crystal; symmetry; case; experimental value; functional; cell volume per atom [A^3/atom]
LaZnPO; #166; -; -; MACE-MPA-0 (machine-learned potential); 18.6
zinc lead titanium nitride (ZnPbTi4N2); #187; (0001) biaxial strain, ε = +1.6%; -; r2SCAN+SOC; 14.3
vanadium oxide (V8O15); #2; -; volume = 9.90 Å³/atom (diffraction); r2SCAN; 9.9
B1 lanthanum bismuthide; -; -; -; r2SCAN; 36.9
MgCdBe2Te4; P3m1; -; -; HSE06; 28.1
Cd4Mg3ZnS2Te6; #8; -; -; PBEsol; 30.3
molybdenum carbide (Mo3C); #62; -; -; HISS; 12.4
barium iridium oxide (Ba2IrO6); #225; (110) biaxial strain, ε = +1.5%; -; HISS; 15.3
ZrGe2SiO8; #65; -; -; MACE-MPA-0 (machine-learned potential); 10.1
Mg-Y-Ni compound MgYNi4; #216; -; -; r2SCAN; 13.9
Ni5Pd; P4/mmm; -; -; r2SCAN; 11.3
Zr2Ti2S7Se; Cm; -; -; r2SCAN; 22.2